First-principles data

| compound | space group | system | method | remark | result | experimental value |
|---|---|---|---|---|---|---|
| BaSrInGaAl2 | Imm2 | - | DFT-PBEsol | - | V/N 27.4 Å³/atom | - |
| Cs3Cd2Cl7 | I4/mmm | - | SevenNet-0 (machine-learned potential) | - | Hill-averaged shear modulus G$_{H}$ 8.76 GPa; aggregate Young's modulus Y (VRH) 23.29 GPa; stiffness matrix element C11 37.45 GPa; stiffness matrix element C12 13.81 GPa; stiffness matrix element C13 15.69 GPa; stiffness matrix element C33 39.00 GPa | - |
| Hg4Zn4Se3S5 | P1 | - | DFT (LDA) | - | hole effective mass m$_{h}$* harmonically averaged over directions 0.117 m₀; excess enthalpy over a mechanical mixture of Pna21 HgZnS$_{2}$ and Pna21 HgZnSe$_{2}$ 1.303 meV per atom | - |
| ZnTi$_{2}$N MAX phase | - | under biaxial strain of +2% in the (0001) plane | DFT-HSE06 | - | lowest ω$_{opt}$(Γ) (< 0 if imaginary) 85.15 cm⁻¹ | - |
| V2CGe | R3m | - | DFT-PBEsol | - | θ$_{D}$ from the mean sound velocity 609.9 K | - |
| NaBO$_{2}$ | C2/c, #15 | - | MACE-MPA-0+D3(BJ) (machine-learned potential) | - | V/N 10.2 Å³/atom | NaBO2 (R-3c): volume = 11.08 Å³/atom (diffraction) |
| SnSr$_{2}$BaC | P4/mmm, #123 | - | DFT-PBEsol | - | in-plane ρ$_{0}$ × λ (⊥ c) 27.16 10⁻¹⁶ Ω m²; ρ × λ parallel to the c axis 9.463 10⁻¹⁶ Ω m²; Poisson's ratio (Voigt–Reuss–Hill average) 0.242; polycrystalline longitudinal sound velocity 3.565 km/s; v$_{t}$ (polycrystal) 2.080 km/s; θ$_{D}$ from the mean sound velocity 219.8 K | - |
| KY2F7 | Cmmm | - | DFT-r2SCAN | - | V/N 16.9 Å³/atom | - |
| MnP-type NiGe | - | under biaxial strain of -0.8% in the (010) plane | AM05 | - | DOS within ~0.2 eV of E$_{F}$ 0.290 states/eV per atom; strain energy 0.493 meV per atom; average in-plane stress (tensile positive) -1.031 GPa | - |
| Mg2Cd2TeS3 | Pm | - | DFT-PBEsol | doubtful: it relaxed to a cell whose proportions differ from the given one's by over 8% | V/N 26.6 Å³/atom | - |
| ordered Al$_{0.5}$Ga$_{0.5}$SiO$_{3}$ | P31m, #157 | - | DFT-r2SCAN | - | conduction-band effective mass 1.10 m₀ | - |
| Na$_{3}$HF$_{2}$ | P-3m1, #164 | - | DFT (LDA) | without LO-TO splitting | highest Γ-point phonon frequency 904 cm⁻¹ | - |